Computed values

Calculations on C15 ZrZn2 in Fd-3m (-3% uniaxial strain along [001]) with DFT-PBEsol yield a density of states within about 0.2 eV of the Fermi energy of 1.199 states/eV per atom and a strain energy of 8.078 meV/atom.
Experimentally, Ge (Fd-3m) has a shear modulus of 54.5 GPa (isotropic aggregate from single-crystal data), a Young's modulus of 128 GPa, a C44 of 67.1 GPa (at room temperature, by ultrasonic waves, on a single crystal), a transverse speed of sound of 3.26 km/s and a Debye temperature of 374 K (compiled low-temperature limit). With BLYP, we obtain for germanium-I a density of states within about 0.2 eV of the Fermi energy of 0.050 states/eV per atom, a modulus of rigidity (Hill average) of 41.18 GPa, a Young's modulus (Voigt–Reuss–Hill average) of 97.78 GPa, a C44 of 50.80 GPa, a v_t (polycrystal) of 2.962 km/s and a Θ_D (elastic) of 329.5 K.
Calculations on Ge1 Ni4 Pt1 in P-6m2 with TPSS yield a density of states within about 0.2 eV of the Fermi energy of 1.277 states/eV per atom.
Calculations on C1 Sc3 Sn1 in Pm-3m (on the lattice of Sc3AlC) with DFT-PBEsol yield a density of states within about 0.2 eV of the Fermi energy of 0.482 states/eV per atom, a modulus of rigidity (Hill average) of 89.51 GPa, a Young's modulus (Voigt–Reuss–Hill average) of 212.5 GPa, a C11 of 249.9 GPa, a C12 of 44.78 GPa and a C44 of 81.74 GPa.